KYbSe2 in P63/mmc; r2SCAN meta-GGA; single-crystal elastic constant C33: 73.40 GPa; single-crystal elastic constant C44: 24.24 GPa; VRH Poisson's ratio: 0.237; aggregate compressional wave velocity VP: 3.771 km s⁻¹; transverse wave speed cT in a polycrystalline solid: 2.214 km s⁻¹; θD from the mean sound velocity: 240.5 K
tetragonal Ru-Ag-Co-Al compound RuAgCo2Al4 in #139; GGA-PBEsol; single-crystal elastic constant C33: 227.9 GPa; single-crystal elastic constant C44: 113.2 GPa; VRH Poisson's ratio: 0.275; aggregate compressional wave velocity VP: 6.564 km s⁻¹; transverse wave speed cT in a polycrystalline solid: 3.657 km s⁻¹; θD from the mean sound velocity: 518.8 K
tetragonal Sc-Hf-Cd compound Sc4HfCd5 in #123; GGA-PBEsol; single-crystal elastic constant C33: 96.80 GPa; single-crystal elastic constant C44: 66.38 GPa; VRH Poisson's ratio: 0.315; aggregate compressional wave velocity VP: 4.186 km s⁻¹; transverse wave speed cT in a polycrystalline solid: 2.178 km s⁻¹; θD from the mean sound velocity: 263.1 K
MgTi2B6 in P6/mmm; r2SCAN meta-GGA; single-crystal elastic constant C33: 421.7 GPa; single-crystal elastic constant C44: 190.9 GPa; VRH Poisson's ratio: 0.126; aggregate compressional wave velocity VP: 11.54 km s⁻¹; transverse wave speed cT in a polycrystalline solid: 7.546 km s⁻¹; θD from the mean sound velocity: 1193 K
tetragonal TlHBr2 in #140; GGA-PBEsol; single-crystal elastic constant C33: 18.57 GPa; single-crystal elastic constant C44: 6.76 GPa; VRH Poisson's ratio: 0.326; aggregate compressional wave velocity VP: 2.214 km s⁻¹; transverse wave speed cT in a polycrystalline solid: 1.125 km s⁻¹; θD from the mean sound velocity: 125.6 K
tetragonal Sc-Pt-Cd compound ScPt6Cd in #123, using the ScPt6Zn cell parameters; GGA-PBEsol; single-crystal elastic constant C33: 371.5 GPa; single-crystal elastic constant C44: 138.6 GPa; VRH Poisson's ratio: 0.330; aggregate compressional wave velocity VP: 4.753 km s⁻¹; transverse wave speed cT in a polycrystalline solid: 2.393 km s⁻¹; θD from the mean sound velocity: 324.1 K
tetragonal BaYFe4P4 (barium yttrium iron phosphide) in #123, at p = 3 GPa; GGA-PBEsol; single-crystal elastic constant C33: 163.4 GPa; single-crystal elastic constant C44: 91.75 GPa; VRH Poisson's ratio: 0.220; aggregate compressional wave velocity VP: 6.393 km s⁻¹; transverse wave speed cT in a polycrystalline solid: 3.829 km s⁻¹; θD from the mean sound velocity: 511.7 K
rhombohedral CuGaSi2O6 in #146; GGA-PBEsol; single-crystal elastic constant C33: 296.6 GPa; single-crystal elastic constant C44: 11.35 GPa; VRH Poisson's ratio: 0.380
TiV2N in P4/nmm; GGA-PBEsol; single-crystal elastic constant C33: 378.7 GPa; single-crystal elastic constant C44: 60.58 GPa; VRH Poisson's ratio: 0.330; aggregate compressional wave velocity VP: 7.617 km s⁻¹; transverse wave speed cT in a polycrystalline solid: 3.837 km s⁻¹; θD from the mean sound velocity: 569.5 K
hexagonal Sr-Ni-Ag compound Sr2NiAg in #194; GGA-PBEsol; single-crystal elastic constant C33: 29.31 GPa; single-crystal elastic constant C44: 5.82 GPa; VRH Poisson's ratio: 0.329; aggregate compressional wave velocity VP: 2.907 km s⁻¹; transverse wave speed cT in a polycrystalline solid: 1.467 km s⁻¹; θD from the mean sound velocity: 154.9 K
trigonal Ca2TeF2 in #164; HSE06 hybrid DFT; single-crystal elastic constant C33: 115.2 GPa; single-crystal elastic constant C44: 33.16 GPa; VRH Poisson's ratio: 0.285; aggregate compressional wave velocity VP: 4.624 km s⁻¹; transverse wave speed cT in a polycrystalline solid: 2.537 km s⁻¹; θD from the mean sound velocity: 304.9 K
trigonal RbLiGeF6 in #149; DFT-LDA; single-crystal elastic constant C33: 66.45 GPa; single-crystal elastic constant C44: 21.99 GPa; VRH Poisson's ratio: 0.337; aggregate compressional wave velocity VP: 4.220 km s⁻¹; transverse wave speed cT in a polycrystalline solid: 2.091 km s⁻¹; θD from the mean sound velocity: 289.1 K
α-quartz germania in #152; r2SCAN meta-GGA; single-crystal elastic constant C33: 113.7 GPa; single-crystal elastic constant C44: 32.20 GPa; VRH Poisson's ratio: 0.252; aggregate compressional wave velocity VP: 4.299 km s⁻¹; transverse wave speed cT in a polycrystalline solid: 2.476 km s⁻¹; θD from the mean sound velocity: 342.8 K; vs observed: C33 = 118 GPa (single crystal, Brillouin scattering), C44 = 37 GPa (single crystal, Brillouin scattering), longitudinal speed of sound = 4.1 km/s (α-quartz, polycrystal), transverse speed of sound = 2.55 km/s (α-quartz, polycrystal); GeO2 (amorphous): Poisson's ratio = 0.192, Debye temperature = 307 K (from elastic constants, sound velocities)
β-molybdenum digermanide; HSE06 hybrid DFT; single-crystal elastic constant C33: 397.8 GPa; single-crystal elastic constant C44: 173.3 GPa; VRH Poisson's ratio: 0.170; aggregate compressional wave velocity VP: 6.667 km s⁻¹; transverse wave speed cT in a polycrystalline solid: 4.204 km s⁻¹; θD from the mean sound velocity: 560.5 K
trigonal RbMgBiCl6 (rubidium magnesium bismuth chloride) in #149; GGA-PBEsol; single-crystal elastic constant C33: 13.95 GPa; single-crystal elastic constant C44: 6.67 GPa; median of the energy distribution of optical transitions: 7.884 eV; VRH Poisson's ratio: 0.325; aggregate compressional wave velocity VP: 2.762 km s⁻¹; transverse wave speed cT in a polycrystalline solid: 1.405 km s⁻¹
tetragonal TiRuNi2Ge2 (titanium ruthenium nickel germanide) in #99; r2SCAN meta-GGA; single-crystal elastic constant C33: 239.9 GPa; single-crystal elastic constant C44: 6.29 GPa; VRH Poisson's ratio: 0.450